Simulation summary

TaWN₂ (Cmc2₁); r²SCAN; cell volume per atom 10.5 Å³/atom
Ti₄NbC₄ (I4/m), N dopant on a C site (NC), 1 of 16 replaced; GGA-PBEsol; average DOS within approximately ±0.4 eV of the Fermi level 0.379 states/eV per atom
YLuO₃ (R3c), (112̄0) slab, film thickness 5.7 Å; r²SCAN; ionisation energy 5.72 eV
2H-NbSe₂, S dopant on a Se site (SSe), 1 of 16 replaced; DFT-LDA (remark: doubtful: it includes the strain energy of another functional's geometry); substitutional energy -0.52 eV
ordered GaP₀.₅Sb₀.₅ (Cm), (010) slab, film thickness 8.2 Å; MACE-MPA-0+D3(BJ) (machine-learned potential); surface energy σ 0.73 J m-2
HgPbO₃ (R3̄), (112̄0) slab, film thickness 8.7 Å; GGA-PBEsol; E_vac − E_CBM 6.37 eV
epsilon-InSe, Y dopant on an In site (YIn) (site 1 of 2), doped with 6.25% yttrium; r²SCAN0; calculated width of the largest electronic gap close to E_F 1.784 eV; calculated energy gap between occupied and unoccupied states 1.784 eV [experiment: undoped InSe (P-6m2): band gap = 1.31 eV (4 K, near-band-edge photoluminescence peak)]
X2-Sc2SiO5 (C2/c), neutral Si interstitial, 32-atom cell; RS-DDH; calculated energy gap between occupied and unoccupied states 3.033 eV
La2NiGaSi2 (Imm2); r²SCAN (remark: doubtful: it includes the strain energy of another functional's geometry); formation energy -0.80 eV/atom
MgCdSSe (P3m1), (112̄0) slab, film thickness 10.4 Å; r²SCAN+rVV10; surface energy σ 0.57 J m-2
Ca₂Au₃Al₄Si₂ (Cmmm), (110) slab, film thickness 4.1 Å; r²SCAN (remark: doubtful); average DOS within approximately ±0.2 eV of the Fermi level 0.410 states/eV per atom
K2Mg2Si2O7 (P-31m), neutral Si vacancy, 39-atom cell; r²SCAN; calculated width of the largest electronic gap close to E_F 3.572 eV; calculated energy gap between occupied and unoccupied states 0.000 eV